Calculations on a neutral Cd vacancy (site 1 of 4) in Mg2Cd4Se3Te3 (Cm) (36-atom cell) with WC yield a calculated largest spacing between adjacent energy levels near the Fermi level of 1.027 eV and a calculated energy gap between occupied and unoccupied states of 0.000 eV.
Calculations on La5AgSe8 (I-4, tetragonal) with MS1 yield a calculated largest spacing between adjacent energy levels near the Fermi level of 1.671 eV and a calculated energy gap between occupied and unoccupied states of 1.671 eV.
Calculations on a neutral Ti-on-Cr antisite in Cr2TiO4 (C2/c) (28-atom cell) with HISS yield a calculated largest spacing between adjacent energy levels near the Fermi level of 2.373 eV, a calculated energy gap between occupied and unoccupied states of 2.373 eV, a total spin magnetic moment of the cell of 2 Bohr magnetons and a largest atomic spin magnetic moment of 3.216 Bohr magnetons.
Calculations on Mg2C3 (Pnnm) with vdW-DF2 yield a calculated largest spacing between adjacent energy levels near the Fermi level of 1.804 eV and a calculated energy gap between occupied and unoccupied states of 1.804 eV.
When undoped LaVO4 (monoclinic monazite, P21/c) is measured, the band gap is 3.5 eV (powder). Calculations on Hf_V in lanthanum vanadate (LaVO4) (P2_1/c, monoclinic) (1 in every 4 substituted) with DD-r2SCANH (remark: doubtful) yield a calculated largest spacing between adjacent energy levels near the Fermi level of 3.506 eV.
Experiment gives CuCNS (R3m) a band gap of 3.6 eV (beta, hexagonal (rhombohedral), powder, UV-visible absorption). With HSE, we obtain for 3R β-CuCNS (R3m) a calculated largest spacing between adjacent energy levels near the Fermi level of 3.546 eV and a calculated energy gap between occupied and unoccupied states of 3.546 eV.
Calculations on In2AlAs3 (C222_1, orthorhombic) with r²SCAN yield a calculated largest spacing between adjacent energy levels near the Fermi level of 0.872 eV and a calculated energy gap between occupied and unoccupied states of 0.872 eV.
Calculations on Se_O in Cu2CdO4 (I4_1/a, tetragonal) (12.5% Se-doped) with HSE yield a calculated largest spacing between adjacent energy levels near the Fermi level of 1.166 eV and a calculated energy gap between occupied and unoccupied states of 1.166 eV.
Calculations on neutral V_Ga in SrGa2B2O7 (Cmcm, orthorhombic) (48 atoms/cell) with DD-r2SCANH (remark: doubtful) yield a calculated largest spacing between adjacent energy levels near the Fermi level of 3.927 eV and a calculated energy gap between occupied and unoccupied states of 3.927 eV.
Calculations on Ga_Cd (site 1 of 2) in CdZnS2 (Cm, monoclinic) (1 in every 8 substituted) with r²SCAN yield a calculated largest spacing between adjacent energy levels near the Fermi level of 1.819 eV and a calculated energy gap between occupied and unoccupied states of 0.000 eV.
Experimentally, undoped GeBi4Te7 (P-3m1) has a band gap of 0.22 eV (0 K, intrinsic conductivity against temperature). With mTASK, we obtain for Hg_Bi (site 1 of 2) in GeBi4Te7 (P-3m1, trigonal) (1 in every 12 substituted) a calculated largest spacing between adjacent energy levels near the Fermi level of 1.210 eV and a calculated energy gap between occupied and unoccupied states of 0.000 eV.
With HSEsol, we obtain for Mg2CuInSe4 (Cm) a calculated largest spacing between adjacent energy levels near the Fermi level of 0.984 eV and a calculated energy gap between occupied and unoccupied states of 0.984 eV.